La4Ti2ReO12 in R-3, #148 by r2SCAN+U -> bulk modulus B_0 165 GPa
ThCo3 in Cmcm, #63 by r²SCAN -> cell volume per atom 16.1 Å³ per atom
Mn2NiGe2 in P-6m2, #187 by r²SCAN -> net magnetization 0.00 Bohr magnetons per atom
NbGa3B2 in Amm2, #38 by the learned potential PET-MAD, at its own relaxed structure and not DFT's -> V_0 (MLIP-relaxed structure) 14.34 Å³ per atom, E_f (MLIP energies, MLIP-relaxed geometries) -0.060 eV per atom, ΔE_MLIP vs. competing phases (all phases MLIP-relaxed) 328 meV per atom
CuSiF6·4H2O in P2_1/c, #14 by r2SCAN+U+rVV10 (remark: not an altermagnet, but too close in energy to one to be ranked) -> current spin polarization along the optimal direction 0.00 %, maximum altermagnetic splitting ΔE_max 0.00 eV, avg. altermagnetic splitting ΔE_avg 0.000 eV
LiSrP in Pnma, #62 by r²SCAN -> net magnetization 0.00 Bohr magnetons per atom
YPdGe in Pnma by r²SCAN -> modulus of rigidity (G) 53 GPa, elastic modulus 138 GPa
ZnBe2Te3 in Imm2, #44 by r2SCAN+rVV10 -> cell volume per atom 24.2 Å³ per atom
molybdenum triselenide in P2, #3 by r2SCAN+rVV10 -> ΔE_f -0.52 eV per atom
MnFe2F9 in C2/c, #15 by r2SCAN+U -> cell volume per atom 14.8 Å³ per atom
PtCuGe2 in Pnnm by r2SCAN+rVV10 -> modulus of rigidity (G) 49 GPa, elastic modulus 132 GPa
RuO2 in P21/m by r²SCAN -> cell volume per atom 11.8 Å³ per atom [lab value: RuO2 (P42/mnm): volume 10.46 Å³/atom (diffraction)]
AgHg2AlSe4 in I-42m, #121, (001) slab by r2SCAN+rVV10 -> γ_surf 0.25 J m-2
InNbF8 in C2/c by r2SCAN+rVV10 -> ΔE_f -3.11 eV per atom
RbBeSb in Pnma, #62 by r2SCAN+rVV10 -> ΔE_f -0.35 eV per atom
V2Cr4Ga3N3 in Cmcm, #63 by r²SCAN -> ΔE_f -0.60 eV per atom